First-principles data

In the lab, unstrained Fe0.3333Co0.3333Ni0.3333 (alloy, Fm-3m) shows a saturation moment per atom of 1.7 μB (5 K, SQUID magnetometry). GGA-PBE gives FeCoNi in P3m1, no. 156 ((0001) biaxial strain, ε = +1.5%) a magnetic moment of 1.61 μB per atom.
HSE gives Nd2MnO4 in Fmmm (on the lattice of Nd2CoO4) a magnetic moment of 0.08 μB per atom.